A (010) thin film of IrRh2In3 (~13 Å thick ({110} of the parent cubic lattice), outermost In replaced by Tl) was studied in SG4, where its computed VBM–CBM gap equals 0.00 eV.
Within HISS, the SrRh2Sn2(100) surface (I4/mmm, no. 139) (film 8.8 angstroms in thickness) is found to have a computed VBM–CBM gap of 0.00 eV.
Within HISS+SOC, AgBiSF2 (Cmcm, no. 63) is found to have a computed VBM–CBM gap of 3.35 eV.
Within DFT-HSE06, the (100) surface of YRhAu2 (I-4m2) (6.2 Å film) is found to have a computed VBM–CBM gap of 0.00 eV.
Within DFT-HSE06, the Nb8Mo(100) surface (I4/mmm, no. 139) (film 9.8 angstroms in thickness) is found to have a computed VBM–CBM gap of 0.00 eV.
the KHSe3(100) surface (P-1, no. 2) (film 6.3 angstroms in thickness) was studied in DFT-HSE06, where its computed VBM–CBM gap equals 1.98 eV.
Within vdW-DF2, Y5Bi4Se (I4/m) is found to have a computed VBM–CBM gap of 0.00 eV.
Within DFT-HSE06, the TiRu2Pt2Al3(110) surface (P4mm, no. 99) (film 10.9 angstroms in thickness) is found to have a computed VBM–CBM gap of 0.00 eV.
Au2In2SnBi (R3m, no. 160) was studied in DFT-HSE06, where its computed VBM–CBM gap equals 0.00 eV.
Within DFT-HSE06, CdIn4Sb4S (R3m, no. 160) is found to have a computed VBM–CBM gap of 0.26 eV.
Within DFT-HSE06, the (010) surface of Y3Si (Pnma) (9.0 Å film) is found to have a computed VBM–CBM gap of 0.00 eV.
the InAl3Sb4(010) surface (Cm, no. 8) (film 6.6 angstroms in thickness) was studied in HSE12, where its computed VBM–CBM gap equals 0.77 eV.
Within DFT-HSE06, Zn2HgIn3P3S3 (Cm, no. 8) is found to have a computed VBM–CBM gap of 1.44 eV.
Within HISS, the (001) facet of Rb (rubidium) (I4/mmm, no. 139) (film 10.7 angstroms in thickness) is found to have a computed VBM–CBM gap of 0.00 eV. Experiment gives bulk Rb (Im-3m) a band gap of 0 eV (a metal, no gap).
Within DFT-HSE06, the LiTaIrAl(110) surface (F-43m, no. 216) (film 15.1 angstroms in thickness) is found to have a computed VBM–CBM gap of 0.00 eV.
the MgHg3SeTe3(11-20) surface (R3m, no. 160) (film 6.8 angstroms in thickness) was studied in DFT-r2SCAN, where its computed VBM–CBM gap equals 1.28 eV.
Within r2SCAN+rVV10, the MnPt2Cu6(001) surface (C2/m, no. 12) (film 11.1 angstroms in thickness) (remark: not the ground state) is found to have a computed VBM–CBM gap of 0.00 eV.
Within r2SCAN+SOC, SrPd2Bi (Pmmn, no. 59) is found to have a computed VBM–CBM gap of 0.00 eV.
Within HSE12, the (110) surface of Zr5Ti4Ir4 (I4/m) (22.4 Å film) is found to have a computed VBM–CBM gap of 0.00 eV.
A (110) thin film of TiNbO4 (film thickness ca. 7 Å, Miller indices {100} in the underlying tetragonal lattice, Se substitution at the outermost O positions) was studied in DFT-HSE06, where its computed VBM–CBM gap equals 0.00 eV.
A sheet of RuI3 (R-3) (1 layer) was studied in rVV10, where its computed VBM–CBM gap equals 0.00 eV.
Within HSEsol, SrAu6Si (R-3m) is found to have a computed VBM–CBM gap of 0.00 eV.
Within DFT-HSE06, YSc2Sb3 (I4/mmm, no. 139) is found to have a computed VBM–CBM gap of 0.00 eV.
Within HSE03, Ti2VSe6 (C2/m, no. 12) is found to have a computed VBM–CBM gap of 0.00 eV.